{"formula": "SrS2", "sg": "I4/mcm", "xc": "DD-RSH-CAM with spin-orbit coupling", "theoretical band gap E_g [eV]": 2.96, "expt.": "SrS2 (C2/c): band gap 2.47 eV (nanostructure, diffuse reflectance)"}
{"formula": "K4ZnBeO4", "sg": "I222", "case": "neutral Zn vacancy (VZn)", "xc": "DFT (r2SCAN)", "net magnetic moment of the vacancy supercell relative to the pristine supercell [μB]": 2}
{"formula": "BiSbCl6", "sg": "R3", "xc": "HSE06+D3", "theoretical E_g^dir [eV]": 4.03, "crystallographic density D_x [g/cm³]": 3.60, "E_hull (compound itself excluded from the hull) [meV atom⁻¹]": 44}
{"formula": "ErCu2Si2", "sg": "I4/mmm", "xc": "DFT (r2SCAN)", "remark": "4f moments left out", "total magnetic moment per atom [μB per atom]": 0.00}
{"formula": "SmNi2Ge2", "sg": "I4/mmm", "xc": "DFT (r2SCAN)", "crystallographic density D_x [g/cm³]": 8.39, "E_hull (compound itself excluded from the hull) [meV atom⁻¹]": -65, "density of states at the Fermi level [per eV per atom]": 0.64}
{"formula": "SrPdPb", "sg": "Pnma", "xc": "DFT (r2SCAN)", "E_f [eV/atom]": -0.68}
{"formula": "CuInSe2 containing 10^20.3 Zn atoms/cm³, grown at 950 °C, anion richness 0.8 (0 = anion-poor, 1 = anion-rich) and copper share 0.8", "xc": "VASP (PBEsol)", "remark": "a lower limit", "log₁₀ of the solubility C_sol in cm⁻³": 21.50}
{"formula": "VV (q = 0) in zinc-blende SiC with Ge and Sn on the side and back sites, respectively, and strain components (+2%, +2%, +1%)", "xc": "VASP (PBE)", "D_ZFS [MHz]": 1416, "Fermi contact interaction for carbon-13 at C1 [MHz]": 77.3, "electron–nuclear dipolar coupling b for the ¹³C nucleus at C1 [MHz]": 20.1}
{"formula": "LiAlSi", "sg": "F-43m", "xc": "r²SCAN+rVV10", "E_f [eV/atom]": -0.25}
{"formula": "ZrIr5AuAl3", "sg": "P4/mmm", "xc": "DFT (r2SCAN)", "E_f [eV/atom]": -0.87}
{"formula": "B19 TiAu martensite(001) slab", "xc": "r²SCAN+rVV10", "workfunction [eV]": 4.49}
{"formula": "Ba2Pb2ZnF10", "sg": "I4/mmm", "xc": "DFT (r2SCAN)", "E_f [eV/atom]": -3.22}
{"formula": "Rb2SnI2Cl2", "sg": "I4/mmm", "xc": "r²SCAN+rVV10", "total magnetic moment per atom [μB per atom]": 0.00}
{"formula": "SnSe with 10^18.92 sodium dopant atoms per cubic centimetre, synthesized at 450 °C with the anion share set to 1", "xc": "VASP (PBEsol with hybrid band edges)", "log10 p (cm^-3)": 19.05, "log10 of the compensating charge density in e/cm³": 13.55, "log₁₀ of the solubility C_sol in cm⁻³": 19.93, "solute supersaturation Δμ [eV]": -0.292}
{"formula": "H3CO–Si–NH–Si(O)(O)–H dimers at −1% strain", "xc": "Quantum ESPRESSO (PBE, equivalent core)", "O 1s CLS [eV]": 0.30, "ΔBE(Si 2p, right atom) [eV]": 3.37}
{"formula": "Ba2Sc2Cu13", "sg": "P-3m1", "case": "substrate: sapphire(0001)", "xc": "DFT (r2SCAN)", "ε_misfit (best simple match on α-Al₂O₃(0001)) [%]": 1.1, "misfit strain for the best symmetry-preserving match to sapphire(0001) [%]": 1.1, "film strain on (0001) sapphire in the best-matching simple epitaxial relationship with symmetry preserved [%]": 1.1, "smallest supercell area matching sapphire(0001) to within 2% [Å²]": 20}
{"formula": "MnBrCl", "sg": "Pmm2", "xc": "r²SCAN+rVV10", "highest magnetic moment on any atom [μB]": 4.22, "magnetic polarization J [T]": 0.00, "energy gain of the FM state over the most stable alternative spin configuration [meV per magnetic atom]": -78.5}
{"formula": "BaNi12Be6", "sg": "R-3m", "xc": "DFT (r2SCAN)", "total magnetic moment per atom [μB per atom]": 0.00}
{"formula": "SrRu2Si2", "sg": "I4/mmm", "xc": "DFT (PBE)", "E_f [eV/atom]": -0.66}
{"formula": "GaAs with 10^16 cadmium dopant atoms per cubic centimetre, synthesized at 1000 °C with the anion share set to 0.35", "xc": "Our DFT code (r²SCAN)", "log10 p (cm^-3)": 16.46, "log10 of the compensating charge density in e/cm³": 12.22, "log₁₀ of the solubility C_sol in cm⁻³": 19.80, "solute supersaturation Δμ [eV]": -1.32}
{"formula": "YPd2Si", "sg": "Pnma", "xc": "DFT (r2SCAN)", "mean atomic volume [Å^3/atom]": 17.5}
{"formula": "Ce2Ru2Al", "sg": "Cmce", "xc": "DFT (r2SCAN)", "E_f [eV/atom]": -0.52}
{"formula": "WTeSe", "sg": "P-3m1", "xc": "HSE06+D3", "theoretical band gap E_g [eV]": 0.84}
{"formula": "beta-TaON", "xc": "hybrid DFT (HSE06)", "theoretical E_g^dir [eV]": 3.37, "expt.": "smallest direct gap 2.67 eV (powder, optical)"}
{"formula": "1.8 nm HfO2 film on 0.7 nm SiO2 with a top electrode of TiC, 3 C in the oxygen atomic layer and 4 Hf in the contact layer", "xc": "Our DFT code (r²SCAN)", "threshold voltage (Vt) [V]": 0.373, "log₁₀ of the gate current density J_g [A/cm²]": -4.25, "sheet carrier concentration in the channel [10¹²/cm²]": 4.82, "EWF [eV]": 4.58}
{"formula": "InAs: InAs with 4 As added, in charge state +1, structure 13d643", "xc": "Our DFT code (PBEsol)", "energy referenced to the starting point [eV]": 0.65}
{"formula": "GaRhF6", "sg": "R-3", "xc": "DFT (r2SCAN)", "total magnetic moment per atom [μB per atom]": 0.00}
{"formula": "Tl3OBr", "sg": "P63/mmc", "xc": "r²SCAN+rVV10", "E_f [eV/atom]": -0.78}
{"formula": "YOsSi(11-21) slab", "sg": "P-62m", "xc": "PET-MAD", "E_ads(N2, molecular) (MLIP energies and geometries) [eV]": -1.35}
{"formula": "TlBF4", "sg": "Pnma", "xc": "r²SCAN+rVV10", "total magnetic moment per atom [μB per atom]": 0.00}
{"formula": "Nb3Os", "sg": "Fm-3m", "xc": "DFT (r2SCAN)", "crystallographic density D_x [g/cm³]": 11.65, "E_hull (compound itself excluded from the hull) [meV atom⁻¹]": 17, "crystal binding energy relative to isolated atoms [eV/atom]": 7.15, "density of states at the Fermi level [per eV per atom]": 0.46, "expt.": "Nb3Os (Pm-3n): density 11.59 g/cm³"}
{"formula": "BaZnSiO4", "sg": "P63", "xc": "DFT (r2SCAN)", "total magnetic moment per atom [μB per atom]": 0.00}